Calculated properties

[PBE] rock salt lithium iodide: cell volume per atom = 27 Å^3/atom [expt.: volume 27.00 Å³/atom (diffraction)]